Within revTPSS, AlB2-type TiB2 is found to have a formation energy per atom of -1.15 eV atom⁻¹. In experiments on it, the formation enthalpy is -72 kcal/mol (298 K). monoclinic H4B2O4 (#14) was studied in r2SCAN0, where its formation energy per atom equals -1.45 eV atom⁻¹. Experimentally, H4B2O4 (phase not stated) has a formation enthalpy of -1410 kJ/mol (single crystal, 298.15 K, solution reaction calorimetry). monoclinic AsSeI (#14) was studied in AM05, where its formation energy per atom equals -0.20 eV atom⁻¹. Sb2O3 (Fd-3m) was studied in PET-OMat (a learned potential that was trained on PBE), at its own relaxed structure and not DFT's, where its formation energy per atom equals -1.31 eV atom⁻¹. In experiments on it, the formation enthalpy is -708.8 kJ/mol (cubic, 298 K). Within r2SCAN meta-GGA, γ-CuBr is found to have a formation energy per atom of -0.34 eV atom⁻¹. In the lab, CuBr (F-43m) shows a formation enthalpy of -104.6 kJ/mol, or -0.5421 eV/atom (298 K). Ti4Ni2O (Fd-3m) was studied in BEEF-vdW, where its formation energy per atom equals -1.04 eV atom⁻¹. paramelaconite (Cu4O3) was studied in r2SCAN+U, where its formation energy per atom equals -0.71 eV atom⁻¹. Within HSE06, corrected for spin-orbit coupling, monoclinic WO3 (#14) is found to have a formation energy per atom of -2.11 eV atom⁻¹. As measured, it has a formation enthalpy of -842.9 kJ/mol. C14 GdRu2 was studied in BLYP, where its formation energy per atom equals -0.35 eV atom⁻¹. When GdRu2 (P63/mmc) is measured, the formation enthalpy is -65.1 kJ/mol (powder, direct synthesis calorimetry). Within DFT (PBEsol), rhombohedral Na2Ta4O11 (#167) is found to have a formation energy per atom of -2.81 eV atom⁻¹. Within BEEF-vdW, orthorhombic LiClO4 (#62) is found to have a formation energy per atom of -0.53 eV atom⁻¹. When it is measured, the formation enthalpy is -381 kJ/mol (298.15 K). Within HSE06+D3, orthorhombic YAlO3 (#62) is found to have a formation energy per atom of -3.60 eV atom⁻¹. Measurements on it find a formation enthalpy of -1813.4 kJ/mol, or -3.7589 eV/atom (perovskite, 298 K). Within MACE-MPA-0 (a learned potential that was trained on PBE), at its own relaxed structure and not DFT's, hexagonal Lu5In3 (#193) is found to have a formation energy per atom of -0.35 eV atom⁻¹. rock-salt LaSb was studied in revPBE+D3, where its formation energy per atom equals -1.24 eV atom⁻¹. In experiments on LaSb (Fm-3m), the formation enthalpy is -261.1 kJ/mol, or -1.353 eV/atom (300 K, direct-reaction isoperibol calorimetry). alpha-Al2O3 (#167) was studied in DFT-LDA, where its formation energy per atom equals -3.42 eV atom⁻¹. As measured, Al2O3 (R-3c) has a formation enthalpy of -1675.7 kJ/mol (rhombohedral, 298 K). YAu3 (Pmmn) was studied in optB86b-vdW, where its formation energy per atom equals -0.76 eV atom⁻¹.